Simulation summary

Within DFT (LDA), C₁₄H₄S₁₂ (space group P-1, no. 2) is found to have a theoretical minimum direct band gap of 1.033 eV.

Within DFT-PBEsol, Au₃TaSe₄ (space group Ima2, no. 46) is found to have a volume per atom of 22.8 Å3/atom.

Within DD-r²SCANH, BaB₂F₈ (space group P-3m1, no. 164) is found to have a theoretical minimum direct band gap of 14.09 eV.

Within DFT-r2SCAN, TaWCr₂C₄ (space group C2/m, no. 12) (on the lattice of TaWV2C4) is found to have a total magnetic moment per atom of 0.54 Bohr magnetons per atom.

Within DFT-PBEsol, Zr₂Si (space group Pnma, no. 62) is found to have a volume per atom of 19.2 Å3/atom. In the lab, Zr2Si (I4/mcm) shows a volume of 19.29 Å³/atom (diffraction).

Within DFT (LDA), Ta₂Cr₃ (space group I4/mmm, no. 139) is found to have a density of states within about 0.2 eV of the Fermi energy of 0.696 states/eV per atom.

BaSrPt2O6 (space group P3m1) was studied in DFT-HSE06, where its theoretical minimum direct band gap equals 3.734 eV.

Ni₅Al₇ (space group Amm2, no. 38) was studied in DFT-HSE06, where its formation energy equals -0.41 eV/atom.

Ta₂WMoN₄ (space group P3m1, no. 156) (at 2 GPa) was studied in DFT-PBEsol, where its theoretical E_gap equals 0.00 eV.

Within DFT-PBEsol, AlB3As4 (space group R3m) (+3% uniaxial strain along [1-100], other dimensions held) is found to have a density of states within about 0.2 eV of the Fermi energy of 0.058 states/eV per atom, an E_strained − E_unstrained of 8.733 meV/atom and a tension-positive uniaxial stress of 6.014 GPa.

Sn₂SeTe (space group Cm, no. 8) (-1% uniaxial strain along [100]) was studied in DFT-HSE06, where its theoretical minimum direct band gap equals 1.129 eV.

Within DFT (LDA), VNb₂CN₂ (space group P-3m1, no. 164) is found to have a density of states within about 0.2 eV of the Fermi energy of 0.599 states/eV per atom.

Within rev-vdW-DF2, LuTeF (space group P-1, no. 2) (on the lattice of InTeF) is found to have a mean nearest-neighbor separation of 2.410 Å and an average first-shell bond length around the Lu site of 2.142 Å.

AgInSn (space group F-43m) was studied in DFT-r2SCAN, where its formation energy equals 0.14 eV/atom.

HfZrIr2Co2In2 (space group P-4m2) (-2.4% biaxial strain in the (001) plane, other dimensions held) was studied in DFT-r2SCAN (remark: doubtful), where its E_strained − E_unstrained equals 24.11 meV/atom.

Within DFT (LDA), Sc₃Rh₂Pt (space group P4/mmm, no. 123) (-3% biaxial strain in the (001) plane) (remark: doubtful: the k-mesh, or the interpolation on it, may be too coarse) is found to have a density of states within about 0.2 eV of the Fermi energy of 0.413 states/eV per atom, an E_strained − E_unstrained of 18.32 meV/atom and a mean in-plane normal stress in the tension-positive convention of -3.913 GPa.

Within DFT-r2SCAN, CaLaIrZn (space group Amm2, no. 38) (-2.25% uniaxial strain along [001]) is found to have a density of states within about 0.2 eV of the Fermi energy of 0.607 states/eV per atom, a mean magnitude of the group velocity on the Fermi surface of 3.829 10⁵ m/s, an E_strained − E_unstrained of 2.232 meV/atom and a tension-positive uniaxial stress of -1.400 GPa.

C₉H₅N (space group P-1, no. 2) was studied in r²SCAN+rVV10, where its theoretical E_gap equals 3.07 eV.

Within DFT-PBEsol, InAlB2Sb4 (space group I-42m) is found to have a volume per atom of 24.3 Å3/atom.

Within rVV10, O (space group P4₁2₁2, no. 92) is found to have a mass density of 1.508 g cm⁻³, a lattice parameter c of 8.972 Å and a shortest distance between oxygen and a neighbouring atom of 1.228 Å. In the lab, O2 (γ, Pm-3n) shows a density of 1.34 g/cm³ (crystallographic).

Ti₃Mo (space group I4/mmm, no. 139) was studied in DFT-PBEsol, where its mean magnitude of the group velocity on the Fermi surface equals 2.289 10⁵ m/s and its E − E(Immm) equals 114.2 meV/atom.

Within DFT-PBEsol, AsNO (space group I2₁2₁2₁, no. 24) is found to have a theoretical minimum direct band gap of 2.975 eV.

Mo₃W₃Sn₂ (space group R-3, no. 148) was studied in DFT-r2SCAN, where its mass density equals 13.46 g cm⁻³, its mean nearest-neighbor separation equals 2.622 Å, its a equals 7.213 Å, its lattice parameter c equals 17.69 Å and its average distance from the W site to its 14 nearest neighbors equals 2.963 Å.

Al₂B₃As₃Sb₂ (space group Imm2, no. 44) (+3% uniaxial strain along [010]) was studied in DFT-r2SCAN, where its a equals 3.683 Å, its b-axis lattice constant equals 3.871 Å, its lattice parameter c equals 27.33 Å, its mass density equals 4.727 g cm⁻³, its mean nearest-neighbor separation equals 2.253 Å and its shortest Al nearest-neighbour distance equals 2.426 Å.